DFT results

crystal, space group, system, theory, remark, result, expt.
Fr2NiF6, Fm-3m, "+1.5% equibiaxial strain in (001), other strain components zero", r²SCAN, -, hole mass (harmonic mean over directions) 3.183 m_e, -
PbAuF5, P-1, -, SevenNet-0 (machine-learned potential), doubtful: it relaxed to a cell whose proportions differ from the given one's by over 8%, formation energy -1.62 eV/atom, -
KPb2F5, I4/mmm, -, HSE, -, calculated band gap 5.07 eV, -
K2AgRhCl6, Fm-3m, -, GGA-PBEsol, -, volume 23.9 Å³/atom, -
C4H10N4O2, P-1, -, PET-OMat-S+D3(BJ) (machine-learned potential), -, volume 8.3 Å³/atom, "volume 8.77 Å³/atom (295 K, diffraction)"
Ta4Ir5As5, I-4, -, mBJ, -, mean electron effective mass 0.34 m_e, -
HgB2C8N8, P-3m1, at 1.5 GPa, r2SCAN+D3(BJ), doubtful, hole mass (harmonic mean over directions) 3.644 m_e, -
BeHg3Se3Te, Amm2, -, HSE, -, calculated smallest direct gap 0.316 eV; hole mass (harmonic mean over directions) 0.106 m_e, -
FePd2Al3, P4/mmm, -, GGA-PBEsol, -, bulk modulus 178 GPa, -
TiVB6, Cm, -, r²SCAN, -, density 4.211 g/cm³; mean distance to the nearest neighbour 1.871 Å; lattice constant a 7.775 Å; lattice constant b 2.992 Å; lattice constant c 5.914 Å; β of the conventional cell 110.2 °, -
LaSiO, R-3m, -, GGA-PBEsol, -, calculated smallest direct gap 0.795 eV, -
Gd3Se2F4, I4/mmm, on the lattice of Gd3S2F4, GGA-PBEsol, -, density of states within about 0.2 eV of the Fermi level 2.367 states/eV per atom; spin polarisation near the Fermi level -98.00 %; largest spin moment on one atom 6.752 μB, -
Cu2B2SSe3, P1, -, GGA-PBEsol, -, mean electron effective mass 0.43 m_e, -
Mn2Al5Ga, Pbam, -, GGA-PBEsol, not the ground state, bulk modulus 107 GPa, -
Ti3NbSi2, Cmmm, -, PET-OMat-S (machine-learned potential), -, transverse speed of sound in a polycrystal 4.216 km/s; elastic Debye temperature 554.4 K, -
Ti3TaCo4Al4, Pmm2, +0.5% biaxial strain in the (001) plane, r²SCAN, -, "density of states within about 0.4 eV of the Fermi level 0.934 states/eV per atom; energy relative to the unstrained cell 0.474 meV/atom; mean in-plane stress, positive in tension 1.002 GPa", -
InSiO3, P-31m, -, DD-r2SCANH, -, calculated smallest direct gap 4.619 eV, -
MnCoCdSi, P4mm, -, GGA-PBEsol, -, density of states within about 0.2 eV of the Fermi level 0.391 states/eV per atom; mean Fermi velocity 4.188 10⁵ m/s; spin polarisation near the Fermi level 0.91 %; largest spin moment on one atom 2.430 μB, -
RbKNaSb, P63mc, -, HSE, -, mean electron effective mass 0.15 m_e, -
Ba2SrHf3O9, P4/mmm, under 4.5 GPa pressure, GGA-PBEsol, -, volume 13.9 Å³/atom, -
Li2RaPbSe4, I-42m, -, GGA-PBEsol, doubtful, mean electronic relative permittivity 7.369; long-wavelength refractive index (mean over directions) 2.715, -
C6H12Te2, P-1, -, HSE06+D3(BJ), -, volume 11.3 Å³/atom, -
GaAl6NSb6, Cm, -, MACE-MPA-0 (machine-learned potential), -, volume 26.4 Å³/atom, -
Co5Pb, Cmmm, -, BEEF-vdW, -, volume 13.1 Å³/atom, -
HgGaC4N4S4, I-4, -, r²SCAN, -, formation energy 0.08 eV/atom, -
TaRu5Si4, P4/mmm, -, r2SCAN+SOC, -, density of states within about 0.2 eV of the Fermi level 0.348 states/eV per atom, -
C22H12S2, P21, -, SCC-DFTB+LJ (tight binding), -, hole mass (harmonic mean over directions) 3.490 m_e, -
Ca2TiRh3, R-3m, (11-20) in-plane biaxial strain of +2.4%, GGA-PBEsol, -, volume 18.3 Å³/atom, -
antiperovskite FeCo3N, -, [110] axis strained uniaxially by +1.2%, HSE, -, calculated band gap 0.00 eV, -
WMo2Te6, P-6m2, -, rev-vdW-DF2, -, formation energy -0.18 eV/atom, -
BaMgTe2, P4/mmm, -, vdW-DF-C09, -, elastic constant C44 13.20 GPa; Poisson's ratio (Hill average) 0.272; longitudinal speed of sound in a polycrystal 3.719 km/s; transverse speed of sound in a polycrystal 2.083 km/s; elastic Debye temperature 209.4 K, -
K2Pd, P6/mmm, -, r²SCAN, -, elastic constant C13 9.11 GPa; elastic constant C33 22.60 GPa; elastic constant C44 3.20 GPa; Poisson's ratio (Hill average) 0.425, -